Crystal	Symmetry	System	Method	Remark	Result	lab value
orthorhombic GeO2	Ima2	+2% uniaxial strain along [100]	PBEsol	-	V/N 19.0 A^3/atom	unstrained GeO2 (P42/mnm): volume = 9.26 Å³/atom (diffraction)
tetragonal Al5CoLa	P4/mmm	-	PBEsol	-	V/N 18.2 A^3/atom	-
rhombohedral InCu2Mg4	R-3m	-	PBEsol	-	E_form -0.02 eV/atom	-
Ga2Al4N5P	P3m1	-	mBEEF	-	computed VBM–CBM gap 0.00 eV	-
hexagonal Al3Pt2Lu	P6/mmm	-	PET-OMAD-S (machine-learned potential)	-	G_H 61.38 GPa; Young's modulus E in the Hill approximation 159.1 GPa; c11 186.5 GPa; c12 83.83 GPa; c13 89.80 GPa; c33 295.4 GPa	-
orthorhombic Pd2Sc	Fddd	-	r²SCAN+rVV10	doubtful: it includes the strain energy of another functional's geometry	E_form -0.86 eV/atom	-
tetragonal CoTa2	I4/mcm	-	HSE06	-	lowest ω_opt(Γ) (< 0 if imaginary) 66.40 cm^-1	-
hexagonal GaZn2Pt	P6_3/mmc	-	r²SCAN+SOC	-	density of states N(E) averaged over approximately E_F ± 0.2 eV 0.210 states/eV per atom	-
rhombohedral InGa4P2Bi3	R3m	-	PET-MAD-S 1.6 (machine-learned potential)	-	lowest ω_opt(Γ) (< 0 if imaginary) 28.53 cm^-1	-
orthorhombic InMgLiO3	Imm2	-	AFQMC	-	cohesive energy of the solid 4.672 eV/atom	-
tetragonal Pb3Si11	I-4m2	-	SOGGA	doubtful: it includes the strain energy of another functional's geometry	E_form 0.27 eV/atom	-
orthorhombic MgSe	Pmmn	-	PBEsol	-	lowest ω_opt(Γ) (< 0 if imaginary) 35.49 cm^-1; orientation-averaged phonon thermal conductivity at 300 K 4.216 W/(m·K); orientation-averaged phonon thermal conductivity at 300 K for isotopically pure material 4.337 W/(m·K)	-
SrS2	Immm	-	PBEsol+D3(BJ)	-	computed VBM–CBM gap 0.56 eV	SrS2 (C2/c): band gap = 2.47 eV (nanostructure, diffuse reflectance)
Ca2PdNiZn	Imm2	-	PBEsol	-	density of states N(E) averaged over approximately E_F ± 0.2 eV 0.465 states/eV per atom; G_H 30.47 GPa; Young's modulus E in the Hill approximation 79.71 GPa; Poisson's ratio (Voigt–Reuss–Hill average) 0.308; longitudinal wave velocity of the polycrystalline aggregate 4.566 km/s; transverse sound velocity v_t of the polycrystalline aggregate 2.405 km/s	-
Sr2SF2	I4/mmm	-	r²SCAN+D4	-	electron effective mass m* 0.76 m0	-
monoclinic Au2Ge2BiSb	Pm	-0.5% uniaxial strain along [001]	PBEsol	doubtful: the k-mesh, or the interpolation on it, may be too coarse	E_strain -0.023 meV atom⁻¹; applied uniaxial stress (σ > 0 for tension) -0.222 GPa	-